rigid-ion Morse (force field) predicts that the (001) surface plane of reidite (ZrSiO4) in I4_1/a (7.8 Å film) has a surface energy of 1.72 J/m2.

r²SCAN+rVV10 predicts that SnGeCSi5 in Cm has a density of states within about 0.4 eV of the Fermi level of 0.124 states/eV per atom.

DFT-PBE predicts that a neutral Na-site vacancy (V_Na) in B1 NaBr (32-atom cell) has a mean outward shift of the defect site's first shell of neighbours of 0.090 Å and a largest shift of a host atom of 0.106 Å.

PBEsol+D3 predicts that the (100) surface of Ag2AlGaAs2I2 in C2 (15.3 Å film) (remark: doubtful: it includes the strain energy of another functional's geometry) has a surface energy of 0.59 J/m2.

RPBE gives a neutral H interstitial in diamond-cubic Ge in Fd-3m (32-atom cell) (remark: doubtful) a net spin moment of the cell of 0.184 μB and a largest spin moment on one atom of 0.024 μB.

DFT-PBE predicts that the (11-20) surface plane of MgHgZnTe3 in P3m1 (9.0 Å film) (remark: doubtful: it includes the strain energy of another functional's geometry) has a surface energy of 0.24 J/m2.

MACE-MPA-0+D3(BJ) (machine-learned potential) gives the (11-20) surface plane of NaBiS2 in R-3m (6.0 Å film) a surface energy of 0.83 J/m2.

DFT-PBE predicts that MoFeP in Pnma (remark: doubtful: it includes the strain energy of another functional's geometry) has a formation energy of -0.61 eV/atom.

DFT (LDA) predicts that the (11-20) surface plane of wurtzite Si0.5Ge0.5 (5.9 Å film, hydrogen-capped) has an ionization energy of 5.16 eV.

When CuI (F-43m) is measured, the electron affinity is 3 eV. PBEsol+D3(BJ) predicts that an isolated sheet of anti-litharge CuI (5 layers) has an electron affinity of 3.08 eV.

PET-OMat-S (machine-learned potential) predicts that the (010) surface plane of ordered In0.8Al0.2As in Cm (4.3 Å film) has a surface energy of 0.40 J/m2.

PBE0@PBE gives the (11-20) surface plane of SrPbCl4 in R-3m (7.5 Å film) an electron affinity of 2.13 eV.

DFT-PBEsol gives an As-on-Se substitution (As_Se) (site 2 of 3) in Pb4SnSe5 in R-3m (1 in 20) a lattice constant a of 4.275 Å, a lattice constant c of 52.62 Å, a mean distance from the doped site to its 6 nearest neighbours of 2.959 Å and a change in volume per atom of -0.731 %.

MACE-MPA-0+D3(BJ) (machine-learned potential) gives the (001) surface plane of LiNbO3 in C2/c (4.9 Å film) a surface energy of 1.57 J/m2.

PET-MAD-S 1.6 (machine-learned potential) predicts that Ag substituting for Sr in cubic SrTiO3 in Pm-3m (1 in 8) has a substitution energy of 7.22 eV.

Experimentally, bulk Li2ZrO3 (C2/c) has a smallest direct gap of 5.5 eV (powder, UV-vis diffuse reflectance). DFT-r2SCAN predicts that the (010) surface of monoclinic Li2ZrO3 in C2/c (13.6 Å film) has a calculated smallest direct gap of 3.464 eV.

rigid-ion Morse (force field) gives the (010) surface plane of alpha-PbO2-type SnO2 in Pbcn (5.8 Å film) a surface energy of 1.91 J/m2.

DFT-PBE predicts that a film with its surfaces parallel to the (10-10) planes of MgTe (about 12 Å thick, with Se for the outermost Te) has an electron affinity of 3.48 eV.

DFT-PBE predicts that the (10-10) surface plane of NaLi2H3 in P-3m1 (13.1 Å film) has a calculated smallest direct gap of 2.972 eV.

DFT-PBE gives Li2Ag5 in C2/m a formation energy of -0.11 eV/atom.

DFT-PBEsol predicts that Sc2Al3GaN6 in Cm has a mean distance from Sc to its 6 nearest neighbours of 2.162 Å and a mean distance from Al to its 6 nearest neighbours of 2.098 Å.

SevenNet-l3i5 (machine-learned potential) gives an isolated sheet of SnPtSe2S2 an energy of mixing from SnPtS4 and SnPtSe4 as such sheets of 13.12 meV/atom.

PET-OMat-S (machine-learned potential) gives a neutral Cu vacancy in IrCu in P4/mmm (32-atom cell, Cu-rich) a formation energy of 1.41 eV.

DFT (LDA) gives a neutral La-site vacancy (V_La) in NaCl-type LaSe (32-atom cell) a mean outward shift of the defect site's first shell of neighbours of -0.035 Å and a largest shift of a host atom of 0.035 Å.

DFT-PBE predicts that a Cl-on-O substitution (Cl_O) (site 2 of 6) in ordered Sn0.5Si0.5O2 in P2 (8.33% Cl) has a calculated widest gap near the Fermi level of 1.795 eV and a calculated gap between filled and empty levels of 0.000 eV.

DFT-PBE predicts that AgCuCl2 in P3m1 has an elastic constant C13 of 33.87 GPa, an elastic constant C33 of 67.35 GPa, an elastic constant C44 of 4.44 GPa, a Poisson's ratio (Hill average) of 0.422, a longitudinal speed of sound in a polycrystal of 3.195 km/s and a transverse speed of sound in a polycrystal of 1.173 km/s.

PET-OMat-S (machine-learned potential) gives ZrMoN2 in P-6m2 a volume of 10.9 Å³/atom.

MACE-MPA-0 (machine-learned potential) gives PtPdCo2Ge4 in Pm a shear modulus (Hill average) of 56.45 GPa, a Young's modulus (Hill average) of 149.5 GPa and a highest zone-centre vibration of the computed cell of 254.0 cm⁻¹.

DFT-r2SCAN gives the (100) surface of LaNiZnSi in Cmmm (10.4 Å film) a density of states within about 0.2 eV of the Fermi level of 0.580 states/eV per atom.

As measured, Si3N4 (P31c) has an optical gap of 5.6 eV (powder, diffuse reflectance edge). TPSS gives α-Si3N4 a calculated widest gap near the Fermi level of 4.717 eV and a calculated gap between filled and empty levels of 4.717 eV.

In the lab, AlN (F-43m) shows a smallest direct gap of 5.93 eV (film, spectroscopic ellipsometry). DFT-HSE06 predicts that the (110) surface plane of AlN in F-43m (18.6 Å film) has a calculated smallest direct gap of 4.194 eV.

PBE+D3(BJ) predicts that a sheet of Sn4Se5S3 in Cm (1 layer) (remark: doubtful) has an electron affinity of 5.33 eV.